r²SCAN run on TaMo in R-3m, +1.5% biaxial strain in the (0001) plane (remark: doubtful) finished: ΔE vs. the undeformed cell = 6.595 meV/atom
PW91 run on AuCu3Sn4 in P2/m, +0.5% biaxial strain in the (001) plane finished: near-Fermi-level density of states (DOS, window half-width ≈ 0.2 eV) = 0.325 states/eV per atom
GGA-PBEsol run on ZrSiC2 in P63mc (remark: doubtful) finished: low-frequency dielectric constant = 20.0
DFT-LDA run on TiAl3N4 in P-43m finished: magnetic moment = 0.00 μB per atom
WC run on NiCoFe2 in Pmmm finished: magnetic moment = 1.73 μB per atom
GGA-PBE run on L11 CuNi finished: mean Fermi velocity ⟨vF⟩ = 3.422 10⁵ m/s, max. atomic spin moment ms = 0.216 μB, E − E(P4/mmm) = -35.95 meV/atom
r2SCAN+D3(BJ) run on β-lithium sulphate, -2.25% [010] uniaxial strain, lateral dimensions fixed (remark: doubtful) finished: direction-averaged hole mass mh (harmonic mean) = 6.097 m0
rVV10 run on SnCo4Mn2Sb in R-3m (remark: doubtful) finished: near-Fermi-level density of states (DOS, window half-width ≈ 0.2 eV) = 0.264 states/eV per atom, spin polarisation near the Fermi level = 96.78 %
r²SCAN run on AlGaN2 in P3m1, (0001) in-plane biaxial strain of -3% finished: direction-averaged hole mass mh (harmonic mean) = 0.684 m0
GFN1-xTB (tight binding) run on Bi2Te2Se in R-3m, (0001)-plane biaxial strain: -4.5%, cell clamped out of plane finished: ΔE vs. the undeformed cell = 59.12 meV/atom, average in-plane stress (σxx + σyy)/2 (tensile > 0) = -8.329 GPa
GGA-PBE run on B1 indium(III) antimonide finished: Poisson's ratio (Voigt–Reuss–Hill average) = 0.368 [experiment: InSb (sphalerite, F-43m): Poisson's ratio 0.27]
PBE+D4 run on CdSiN2 in R3m finished: cell volume per atom = 12.3 Å³/atom
GGA-PBEsol run on Ge2SiN4 in R3m finished: cell parameter a = 5.709 Å, length of lattice vector c = 13.97 Å, density = 5.796 g cm⁻³, avg. NN distance rNN = 1.866 Å
GGA-PBE run on copper finished: cell volume per atom = 12.1 Å³/atom [experiment: volume 11.79 Å³/atom (293 K, diffraction)]
GGA-PBEsol run on TaSi3C2Ge2 in P3m1, at 15 gigapascals finished: cell volume per atom = 12.9 Å³/atom
GGA-PBEsol run on Ga2In2Se3Te, 2D form, biaxial in-plane strain ε = +1.5% finished: avg. NN distance rNN = 2.538 Å, geometric thickness (center to center of the outermost atoms) = 5.255 Å, shortest Te–neighbor distance in the first coordination shell = 2.638 Å, longest Te–X distance (X = first-shell neighbor) = 2.803 Å
GGA-PBE run on iridium in P63/mmc finished: near-Fermi-level density of states (DOS, window half-width ≈ 0.2 eV) = 1.007 states/eV per atom, mean Fermi velocity ⟨vF⟩ = 5.679 10⁵ m/s
SevenNet-l3i5 (machine-learned potential) run on GaIn2N2Sb in P3m1 finished: lowest optical phonon frequency at Γ (imaginary shown as negative) = 18.81 1/cm
r²SCAN run on CuPdCo in P3m1 finished: magnetic moment = 0.74 μB per atom
GGA-PBE run on lutetium scandate in C2/m finished: cell volume per atom = 13.2 Å³/atom
r²SCAN run on RhSr4SbO8 in C2/m finished: cell volume per atom = 14.2 Å³/atom
GGA-PBE run on SiGe in I-4m2, on the lattice of SiSn finished: near-Fermi-level density of states (DOS, window half-width ≈ 0.2 eV) = 0.482 states/eV per atom, mean Fermi velocity ⟨vF⟩ = 11.24 10⁵ m/s
GGA-PBEsol run on zinc(II) oxide in R-3m, lattice parameters set to NiO values (remark: doubtful) finished: computed Eg = 1.35 eV [experiment: unstrained ZnO (phase not stated): band gap 3.25 eV (host of activated phosphor)]
Stillinger-Weber (force field) run on zinc sulphide in P63mc, P63mc symmetry prior to optimization finished: cell volume per atom = 19.7 Å³/atom [experiment: volume 19.78 Å³/atom (16-layer polytype, diffraction)]